When the (120) surface of Zn5Se4S [I-4] is calculated with r2SCAN meta-GGA, the surface formation energy is 0.44 J/m².

When zinc-blende MgSe [F-43m] is calculated with HSE06 hybrid DFT, the calculated electronic band gap is 3.67 eV. Experiment gives MgSe (F-43m) a band gap of 4.05 eV (zinc blende, 300 K).

When Al2GeS [I-42d] is calculated with QSGW with the vertex, the fundamental gap from vertex-corrected quasiparticle self-consistent GW is 2.04 eV and the vertex-corrected QSGW direct band gap is 2.45 eV.

When Zr3Ag4 [I4/mmm] is calculated with r2SCAN meta-GGA, the ρ is 8.57 g/cm^3, the formation energy with respect to competing phases is 9 meV atom⁻¹, the atomisation energy per atom is 4.17 eV per atom and the density of states at the Fermi level is 0.41 per eV per atom.

When InSiSe3 [P-31m] is calculated with r²SCAN+rVV10, the wavenumber of the softest optical phonon is 50 cm^-1 and the highest Γ-point phonon frequency including LO–TO splitting is 544 cm^-1.

We ran phonons at Γ and the response to a field (r²SCAN+D4) on GeTe [Pnma] and found that its static dielectric constant used in AMSET is 21.2 and its effective phonon energy for polar optical scattering is 20 meV.

When ordered Sr0.5Ca0.5TiO3 [Pmc2_1] is calculated with HSE06 hybrid DFT, the volume is 11.5 Å^3/atom.

When VAs [Cmcm] is calculated with r2SCAN meta-GGA, the maximum magnetic moment on an individual atom is 1.56 μB, the net magnetization is 0.00 T, the modulus of the electron spin polarization P(E_F) is 0.00 % and the magnetic energy difference ΔE = E_other − E_FM (lowest-energy other order) is -92 meV per magnetic atom.

When Gd2ZrO5 [Cmcm] (temperature: 300) is calculated with Boltzmann equation in the hybrid HSE06 (remark: without scattering by spins), the average κ_L at 300 K (HSE06, BTE) is 9.46 W/(m K), the κ_L along the lowest-κ direction at 300 K (HSE06, BTE) is 7.04 W/(m K) and the lattice thermal conductivity anisotropy ratio κ_max/κ_min at 300 K (BTE, HSE06) is 1.61.

When RbBS2 [R-3c] is calculated with r2SCAN meta-GGA, the volume is 27.6 Å^3/atom. Experimentally, it has a volume of 26.48 Å³/atom (diffraction).

When NiAsO3 [P1] is calculated with HSE06 hybrid DFT, the calculated electronic band gap is 4.18 eV.

When ordered chalcopyrite ZnSnP2 (temperature: 300, grain: 1) is calculated with r²SCAN+rVV10, the κ_L along the highest-κ direction at 300 K (r2SCAN, BTE) is 41.21 W/(m K), the isotopically pure average lattice thermal conductivity at 300 K (r2SCAN, BTE) is 46.51 W/(m K), the four-phonon (4ph) share of scattering among the phonons responsible for heat transport at 300 K from the Peierls–Boltzmann equation in r2SCAN is 15.7 %, the MFP below which phonons contribute 50% of κ_lat at 300 K (r²SCAN, BTE) is 441.4 nm, the phononic thermal conductivity κ_ph parallel to the crystallographic a axis at 300 K from the BTE at the r2SCAN level is 39.92 W/(m K) and the κ_ph(300 K) parallel to b from the Peierls–Boltzmann equation at the r²SCAN level is 39.92 W/(m K). Experiment gives ZnSnP2 (I-42d) a thermal conductivity of 4.2 W/(m K) (polycrystal, 300 K, flash thermal diffusivity).

We ran an independent-particle absorption spectrum (r²SCAN, shifted to HSE06's gap) on SrBi4Ti4O15 [I4/mmm] and found that its calculated absorption onset relative to the band gap is 1.02 eV, its double refraction for 589 nm light is 0.059 and its refractive index at 589 nm is 2.54.

We ran DD-RSH-CAM with spin-orbit coupling on BiTaO4 [Pnna] and found that its calculated electronic band gap is 4.96 eV. Experiment gives BiTaO4 (phase not stated) a band gap of 2.7 eV.

When Ca2Ir2Si2B [C2/m] is calculated with r2SCAN meta-GGA, the bulk elastic modulus is 103 GPa.

We ran r2SCAN meta-GGA on BaTm2O4 [Cmcm] and found that its κ_L along the highest-κ direction at 300 K (r2SCAN, BTE) is 10.28 W/(m K).

We ran r2SCAN meta-GGA on the (112) surface of Mg2NiIn8 [P4/mmm] (no spin) and found that its work function Φ is 3.98 eV.

We ran r2SCAN meta-GGA on Ba8La [I4/mmm] and found that its E_form is 0.05 eV per atom.

When the (310) surface of Ba2Cu2S3 [C2/m] is calculated with r2SCAN meta-GGA, the ionization potential (IP) is 3.48 eV.

When Sc4Mg3Cu [P4/mmm] is calculated with r²SCAN, for the best-conducting or the mean polarisation (remark: above a zero of ε1 at 3.99 eV that is too damped to count), the first plasmon energy E_p (best-conducting or mean polarisation) is 12.25 eV.

When Li2Ni5Si [P4/mmm] is calculated with r2SCAN meta-GGA (remark: the magnetic order is undecided), the maximum magnetic moment on an individual atom is 0.55 μB, the net magnetization is 0.00 T, the modulus of the electron spin polarization P(E_F) is 0.00 % and the magnetic energy difference ΔE = E_other − E_FM (lowest-energy other order) is -2 meV per magnetic atom.

We ran r²SCANh on MgGa2O4 [P21/c] and found that its volume is 11.9 Å^3/atom.

We ran DFT (PBEsol) on η-carbide-type Zr4Pd2O and found that its shear modulus μ is 38 GPa and its Young's modulus (Y) is 107 GPa.

When the (0001) surface of BaMg5Sb4 [P-3m1] is calculated with r²SCAN+rVV10, the surface formation energy is 0.46 J/m².